First-principles data

compound, symmetry, system, functional, result, lab value
Sc3C2F, P-3m1, -, SevenNet-0 (machine-learned potential), single-crystal elastic constant C11 228.1 GPa; single-crystal elastic constant C12 106.6 GPa; single-crystal elastic constant C13 73.18 GPa; single-crystal elastic constant C33 192.4 GPa; single-crystal elastic constant C44 -3.61 GPa, -
MoW3S2Se6, -, "sheet, +2% biaxial strain in its plane", PBEsol, strain energy 11.09 meV per atom; average in-plane stress (tensile positive) 2.902 N/m, -
SnO, -, "2D sheet, +1.5% uniaxial strain along a shortest lattice vector", HSE06@PBE, electron affinity (EA) 2.18 eV, -
Li2TaNbO6, R3, -3% uniaxial strain along [11-20], PBEsol, theoretical bandgap energy 3.42 eV, -
AsSb, Cmc21, -, LDA, mean atomic volume 25.1 A^3/atom, AsSb (R-3m): volume 25.35 Å³/atom (diffraction)
HfSiO4, P21/c, -, HSE06@PBE, theoretical minimum direct band gap 5.030 eV, -
In2SeS, -, "2D sheet, +1.5% biaxial strain in its plane", PBEsol, nearest-neighbor distance averaged over all atoms 2.573 Å; geometric thickness (center to center of the outermost atoms) 5.369 Å; shortest Se–neighbor distance in the first coordination shell 2.641 Å; distance from selenium to the furthest atom in its first coordination sphere 2.658 Å, -
L12 PtCu3, -, on the lattice of PtNi3, MACE-MPA-0 (machine-learned potential), isotropic aggregate VP 4.877 km s⁻¹; transverse wave speed cT in a polycrystalline solid 2.331 km s⁻¹; Debye temperature derived from elastic moduli 338.9 K, -